First-principles data

## Zn3CaO4 in I-42m
TPSS results
hole mass (harmonic mean over directions): 1.056 m_e

## GeSn5O6 in Cm
GGA-PBE results
hole mass (harmonic mean over directions): 1.522 m_e

## GeSb2Se4, sheet, +1.2% biaxial strain in its plane
rev-vdW-DF2 results
energy relative to the unstrained cell: 1.813 meV/atom
mean in-plane stress, positive in tension: 1.195 N/m

## AlBN2 in R3m
HSE06 hybrid DFT results
computed smallest direct gap: 5.399 eV

## rock-salt vanadium nitride in Fm-3m
GGA-PBE results
density of states within about 0.2 eV of the Fermi level: 0.869 states/eV per atom
mean Fermi velocity: 4.273 10⁵ m/s
shear modulus (Hill average): 161.1 GPa
Young's modulus (Hill average): 413.6 GPa
elastic constant C11: 624.9 GPa
elastic constant C12: 165.9 GPa
experiment: shear modulus 142 GPa (NaCl type), Young's modulus 380 GPa (cubic, 298 K); VN (cubic, Fm-3m): C11 530 GPa (epitaxial single-crystal film on MgO(001), 1.2 um thick, SAW velocity directional variation), C12 142 GPa (epitaxial single-crystal film on MgO(001), 2.6 um thick, SAW velocity directional variation)

## AuInO in P4_222
r2SCAN meta-GGA results
formation energy: -0.31 eV/atom

## Al2Mo in I4_1/amd, at 2 GPa
DFT-LDA results
remark: doubtful: the average over energy may be far from the value at the Fermi level itself, and can even change the other way
density of states within about 0.4 eV of the Fermi level: 0.782 states/eV per atom

## NbSTe in R3m
r²SCAN+D3(BJ) results
volume: 23.2 Å³/atom

## Al2GaH9 in P-3m1
PET-OMat-S (machine-learned potential) results
formation energy: 0.08 eV/atom

## β-quartz germanium dioxide
mBJ results
electron effective mass: 0.47 m_e

## BN in Fmm2
PET-OMAD-S (machine-learned potential) results
remark: doubtful: it includes the strain energy of another functional's geometry
energy relative to the P63/mmc structure: -5.19 meV/atom

## MoSnTe4 in P2_1/m, at 3 GPa
PBE+D3(BJ) results
lattice constant a: 6.632 Å
lattice constant b: 3.610 Å
lattice constant c: 12.90 Å
density: 7.931 g/cm³
mean distance to the nearest neighbour: 2.810 Å
shortest distance from Sn to its first shell of neighbours: 2.876 Å

## Sn3Al5Au4 in P-42m, on the lattice of Au4Al5Ga3
GGA-PBE results
mean distance to the nearest neighbour: 2.592 Å
mean distance from the Sn site to its first shell of neighbours: 2.865 Å

## B2 LuAu
SevenNet-l3i5 (machine-learned potential) results
remark: without LO-TO splitting
highest zone-center phonon: 69 cm-1

## hcp Cu in P63/mmc
rSCAN results
density of states within about 0.2 eV of the Fermi level: 0.305 states/eV per atom
mean Fermi velocity: 10.67 10⁵ m/s

## MgZnSnO4 in Pmma
MACE-MPA-0 (machine-learned potential) results
lowest optical phonon at the zone centre (negative if imaginary): 58.52 cm⁻¹

## PbEuS2 in R-3m
SevenNet-0 (machine-learned potential) results
elastic constant C44: 34.59 GPa
Poisson's ratio (Hill average): 0.284
longitudinal speed of sound in a polycrystal: 3.525 km/s
transverse speed of sound in a polycrystal: 1.935 km/s
elastic Debye temperature: 214.5 K

## ZnCdSeTe in R3m, +1% uniaxial strain along [1-100]
PET-MAD-S 1.6 (machine-learned potential) results
lowest optical phonon at the zone centre (negative if imaginary): 38.36 cm⁻¹

## ZrReS2Te2 in P-6m2
PBE+D3(BJ) results
formation energy: -0.71 eV/atom

## lithium tantalate in C2/c, -3% biaxial strain in the (100) plane
GGA-PBE results
longest distance from Li to its first shell of neighbours: 2.142 Å
strain normal to the (100) plane: 2.079 %

## Al2NiTa in I4/mmm, at 1.5 GPa
GGA-PBEsol results
volume: 14.3 Å³/atom

## magnesium hafnate in Cmce
GGA-PBEsol results
volume: 11.9 Å³/atom

## SnHfSr2O6 in P4/mbm
GGA-PBEsol results
electron effective mass: 0.37 m_e

## Hf2P2S in P-3m1
PET-OMAD-S+D3(BJ) (machine-learned potential) results
remark: doubtful: it relaxed to a cell whose proportions differ from the given one's by over 8%; without LO-TO splitting
highest zone-center phonon: 328 cm-1

## Au2Ba3 in R-3, at 2 GPa
PET-OMat-S (machine-learned potential) results
volume: 36.4 Å³/atom

## PbPdHf in Cmcm, at 10 GPa
DFT-LDA results
volume: 17.7 Å³/atom

## α′-FeCo
GGA-PBEsol results
magnetic moment: 2.26 μB/atom
experiment: saturation moment per atom 2.35 μB (CuZn type, 0 K, ordered state)

## ZnMgO2 in R-3m, -1.2% uniaxial strain along [0001]
GW (G0W0@PBE) results
computed smallest direct gap: 4.657 eV
experiment: ZnMgO2 (alloy, P63mc): band gap 4.5 eV (film)

## ZnCu3NiCo3 in P-6m2, at 2 GPa
RPBE results
computed band gap: 0.00 eV

## AlIn2N3 in Immm, on the lattice of Sc2AlN3
r2SCAN meta-GGA results
electron effective mass: 0.20 m_e

## Sc3InN4 in C2/m, +0.75% uniaxial strain along [001]
GGA-PBE results
electron effective mass: 0.41 m_e

## mercuric fluoride in Fm-3m
MACE-MPA-0 (machine-learned potential) results
bulk modulus: 95 GPa
experiment: bulk modulus 94.4 GPa (powder, high-pressure X-ray diffraction)